DFT results

When the (100) surface of KAg2Si2 (I4/mmm) is calculated with GGA-PBE, the surface energy is 0.47 J/m2.
When Tl2CdCl4 (C2/c) is calculated with r2SCAN with spin-orbit coupling, the spin splitting at the valence edge in r2SCAN is 0.000 meV, the Rashba coefficient of the valence edge in r2SCAN is 0.00 eV Å, the spin splitting at the conduction edge in r2SCAN is 0.000 meV, the Rashba coefficient of the conduction edge in r2SCAN is 0.00 eV Å and the valley splitting of the valence edge in r2SCAN is 0.000 meV.
When the CoSi2–Si junction (type A, Pt layer first, Al fraction 1/3 in atomic layer 0, doping density N = 3 × 10²⁰ cm⁻³) is calculated with our DFT code (PBE), the work of separation is 2.44 J/m², the Fermi level's depth in the slab's own bands is 0.00 eV and the log10 of the p-type contact resistivity is -9.11 Ω cm².
We ran r2SCAN+rVV10 on the (001) surface of KLaBe4N4 (P4/nbm) and found that its surface energy is 0.60 J/m2.
When a layer of Al3GaAsSb3 on +0.9%-strained In2PAs, starting with the cation plane is calculated with our DFT code (LDA) (remark: positive if it keeps its carrier in the second material), the valence band offset is -0.243 eV and the conduction band offset is 0.539 eV.
We ran r²SCAN on MgNb3O3 (Pm-3m) and found that its volume is 11.8 Å³/atom.
When RbHo3Al10C10 (P6_3/mmc) is calculated with r²SCAN (remark: 4f moments left out), the net magnetic moment is 0.00 μB/atom.
We ran r²SCAN on Ti4Ge2N3 (P-3m1) and found that its volume is 11.8 Å³/atom.
We ran r²SCAN on the (11-2) surface of Ra2Pd2AuTl (Cm) and found that its surface energy is 0.52 J/m2.
When a P-for-S substitution in Zn2Al2S5 (C2) is calculated with the study of a defect (r2SCAN+rVV10, against HSE06's band edges, with one trapped carrier's self-interaction removed), the defect's formation energy in mid-gap, under the growth that favours it is 0.38 eV.
We ran r2SCAN+rVV10 on PbSi2O6 (P-31m) and found that its volume is 9.6 Å³/atom.
When TaO(AsO4) (Pca2_1) is calculated with DD-r2SCANH with spin-orbit coupling, the calculated band gap is 6.62 eV.
When the (110) surface plane of chalcopyrite zinc silicon phosphide (I-42d) is calculated with HSE06, with the vacuum from r2SCAN+rVV10, the ionisation energy by HSE06 is 5.89 eV and the electron affinity by HSE06 at the most stable face is 3.97 eV.
We ran GGA-PBE on AuTiS2 (P-6m2) and found that its largest atomic moment is 0.57 μB, its magnetisation is 0.00 T, its size of the spin polarisation at Fermi level is 0.0 % and its lead of parallel spins over the best other order is -16 meV per magnetic atom.
We ran r²SCAN on CoRhO3 (R3c) and found that its formation energy is -1.08 eV/atom.
We ran r²SCAN on the (11-21) surface plane of B4AsP3 (P3m1) and found that its surface energy is 1.92 J/m2.
We ran HSE on three-coordinated O vacancy next to Zr and Al dopants in the polar phase of HfO2 (Δμ(O) = −2 eV) and found that its depth of the first electron is 1.99 eV, its relaxation energy of the first electron is 1.16 eV and its binding energy is 1.25 eV.
When the (001) surface plane of LaIr2Al2 (P4/nmm) is calculated with r²SCAN, the surface energy is 1.54 J/m2.
We ran GGA-PBEsol on a layer of Al3GaAs4 on +1%-strained GaAs, starting with the cation plane and found that its size of the barrier's strain is 0.800 %.
When NdPaN2Se (Pnnm) is calculated with r²SCAN, the formation energy is -2.04 eV/atom.
We ran GGA-PBEsol on Ga solute in Ag under −1.5 GPa at T = 415 °C (remark: positive pressure is hydrostatic tension) and found that its solute-vacancy binding energy is 0.0684 eV and its solute's relaxation volume is -1.81 Å³.
We ran VASP (PBE, half hole) on the H3CO–Si–CH2–Si(O)–NH2 surface dimer under −1% strain and found that its O 1s shift is 0.18 eV, its N 1s shift is 0.18 eV, its Si 2p shift of the left atom is 1.23 eV and its Si 2p shift of the right atom is 1.30 eV.
We ran r2SCAN+rVV10 on B11 TiAu (P4/nmm) and found that its formation energy is -0.47 eV/atom.
When AlOCl (Pmmn) is calculated with r2SCAN+D4, the volume is 14.8 Å³/atom. As measured, it has a volume of 16.71 Å³/atom (diffraction).
We ran r²SCAN on Dy5Pd2Pb (I4/mcm) (remark: 4f moments left out) and found that its net magnetic moment is 0.00 μB/atom.
When ZnO grown in a hydrogen ambient (10^−2 bar, 1100 °C, anion share 0.9) with Li at a doping level of 10^17 cm⁻³ is calculated with our DFT code (r2SCAN) (remark: hydrogen from H2 or its compound with the anion, whichever gives it the lower chemical potential), the Fermi level at 300 K is 0.215 eV, the acceptor level is 0.234 eV, the log10 of the solubility per cm³ is 20.97 and the supersaturation is -1.59 eV.
We ran an optimally tuned hybrid with spin-orbit coupling on BaSrCu4O4 (I-4m2) and found that its calculated band gap is 3.35 eV.
When TlAlTe2 (I4/mcm) is calculated with r2SCAN+rVV10, the net magnetic moment is 0.00 μB/atom.
When EuRu2P2 (I4/mmm) is calculated with r²SCAN, the density is 7.93 g/cm³, the cohesive energy is 5.38 eV/atom and the states at Fermi level is 0.43 per eV per atom.
We ran r²SCAN on KMoO2(PO4) (Fddd) and found that its formation energy is -2.32 eV/atom.
When the Σ3(111) grain boundary in tantalum with segregated silicon is calculated with our DFT code (PBE), the segregation energy is -2.03 eV per solute, the embrittling potency is -0.603 eV per solute, the segregation energy of the least bound solute is -2.03 eV and the boundary expansion is 0.496 Å.
When SmPd2Au3 (C2221) is calculated with r²SCAN, the volume is 18.7 Å³/atom.